First-principles data

| Formula | Symmetry | Case | Theory | Remark | V/N [Å3/atom] | experimental value |
|---|---|---|---|---|---|---|
| tetragonal RbZn4As3 | No. 123 | biaxially strained by +0.75% in the (001) plane | PET-OMat-S (machine-learned potential) | - | 23.7 | unstrained RbZn4As3 (P4/mmm): volume = 22.52 Å³/atom (200 K, diffraction) |
| BaSrHf2O6 | P4/mmm | P4/mmm order with 33% unlike pairs | GGA-PBE | - | 14.6 | - |
| Na4MoWO8 | F-43m | +1.2% uniaxial strain along [110] | r²SCAN | - | 13.4 | - |
| rhombohedral PbAs2S2Te2 | No. 160 | - | rev-vdW-DF2 | - | 24.9 | - |
| trigonal YAlN2 | No. 156 | - | AM05 | - | 14.1 | - |
| B1 zinc monoxide | - | biaxially strained by +0.5% in the (001) plane | PET-MAD-S 1.6+D3(BJ) (machine-learned potential) | - | 9.6 | unstrained ZnO (P63mc): volume = 11.80 Å³/atom (diffraction) |
| trigonal GeSi3O8 | No. 150 | P321 site ordering, fraction of unlike pairs = 12% | SevenNet-0+D3(BJ) (machine-learned potential) | - | 16.2 | - |
| trigonal In2GaPSb2 | No. 156 | - | optB86b-vdW | - | 30.2 | - |
| monoclinic Hf3CN2 | No. 10 | biaxially strained by +1% in the (100) plane | GGA-PBEsol | - | 11.8 | - |
| monoclinic Li2TaNbO6 | No. 5 | -0.5% strain applied along the [001] axis | SevenNet-l3i5 (machine-learned potential) | - | 12.6 | - |
| Heusler Ru2TiSn | - | - | GGA-PBEsol | - | 15.1 | - |
| rhombohedral Al2PAs | No. 160 | - | r²SCAN | - | 21.7 | - |
| tetragonal Si3Sn | No. 115 | - | MACE-MPA-0 (machine-learned potential) | - | 24.0 | - |
| monoclinic CrF2 (chromous fluoride) | No. 14 | - | r²SCAN | - | 13.0 | volume = 12.96 Å³/atom (diffraction) |
| trigonal GST147 | - | biaxially strained by -0.8% in the (0001) plane | rVV10 | - | 32.9 | - |
| cubic SnSi3C4 | No. 215 | at a pressure of 4 GPa | GGA-PBEsol | - | 11.3 | - |
| tetragonal BaFe2ZrO6 | No. 123 | - | GGA-PBEsol | - | 10.5 | - |
| rhombohedral ScInO3 | No. 161 | biaxially strained by -1.2% in the (0001) plane | GGA-PBEsol | - | 12.0 | - |
| Sn2Pb3Si3 | R3m | -1% biaxial strain in the (0001) plane | PET-MAD-S 1.6 (machine-learned potential) | - | 31.1 | - |
| MgZnO2 | P3m1 | - | GGA-PBEsol | - | 11.8 | - |
| tetragonal TiGa | No. 129 | - | WC | - | 16.1 | - |
| La2ScAlO6 | I4/m | - | PET-OMat-S (machine-learned potential) | - | 12.3 | - |
| cubic FeTe (ferrous telluride) | No. 225 | - | LDA | not the ground state | 18.5 | FeTe (P63/mmc): volume = 17.67 Å³/atom (diffraction) |
| orthorhombic MnHg2Ga2 | No. 69 | - | GGA-PBEsol | not the ground state | 19.8 | - |